Simulation summary

Formula & Symmetry & Case & Functional & Result & experiment \\
\hline
cubic YAgCuSn & F-43m, #216 & - & DFT-r2SCAN & optical reflectance for 589 nm light 59.89 %; n(589 nm) 3.311; extinction coefficient at 589 nm 3.799; n(193 nm) 1.161; extinction coefficient at 193 nm 2.140 & - \\
YTaN2O & P4mm & at 10 GPa & MACE-MPA-0 (machine-learned potential) & Voigt–Reuss–Hill shear modulus 46.40 GPa; Young's modulus E in the Hill approximation 126.5 GPa; elastic stiffness coefficient c11 287.8 GPa; elastic stiffness coefficient c12 121.9 GPa; elastic stiffness coefficient c13 131.8 GPa; elastic stiffness coefficient c33 145.7 GPa & - \\
C2N2Se3 & Pnma & at 1 GPa & DD-r²SCANH & calculated smallest direct gap 3.735 eV & - \\
tetragonal Cu2InMnSe4 & I-42m, #121 & - & DFT (LDA) & calculated VBM–CBM gap 0.0 eV & - \\
monoclinic Na2YScTe4 & P2/m, #10 & - & DFT-HSE06 & ΔE_f -1.5 eV/atom & - \\
cubic strontium hafnate & Pm-3m, #221 & started as Pm-3m & SevenNet-0 (machine-learned potential) & mean atomic volume 14 Å³/atom & - \\
tetragonal magnesium orthogermanate (Mg2GeO4) & I4/mmm, #139 & at 16 GPa & rigid-ion Morse (force field) & mean atomic volume 10 Å³/atom & Mg2GeO4 (Fd-3m) at ambient pressure: volume 10.01 Å³/atom (diffraction) \\
orthorhombic Hf2TiVO8 & Pmmn, #59 & - & DFT-HSE06 & calculated VBM–CBM gap 2.3 eV & - \\
rhombohedral Y3C2 & R-3m, #166 & at 1 GPa & DFT-r2SCAN & calculated VBM–CBM gap 0.0 eV & - \\
rhombohedral LiBrF6 & R-3m, #166 & - & PET-MAD-S 1.6 (machine-learned potential) & lowest Γ-point phonon frequency excluding acoustic modes (imaginary reported as negative) -132.8 1/cm & - \\
rhombohedral tin disulfide (SnS2) & R-3m, #166 & +1.5% biaxial strain in the (10-10) plane & PET-MAD-S 1.6+D3(BJ) (machine-learned potential) & mean atomic volume 23 Å³/atom & - \\
orthorhombic Pt2Al & Pmma, #51 & +1.5% biaxial strain in the (001) plane & PET-OMAD-S (machine-learned potential) & E_strained − E_unstrained 7.172 meV/atom; average in-plane normal stress (+ tensile, − compressive) 5.196 GPa & - \\
Co2PtNi3 & P3m1 & -3.6% biaxial strain in the (0001) plane, other dimensions held & DFT-r2SCAN & net magnetic moment μ 1.0 μB/atom & - \\
CsZn2I5 & C2 & - & TASK & orientationally averaged effective hole mass (harmonic average) 1.601 m0 & - \\
NbW3Co8 & P-4m2 & - & SevenNet-l3i5 (machine-learned potential) & ΔE_f -0.2 eV/atom & - \\
Ag4In4Se5S3 & P1 & +1% biaxial strain in the (001) plane & DFT-PBEsol & mean atomic volume 26 Å³/atom & - \\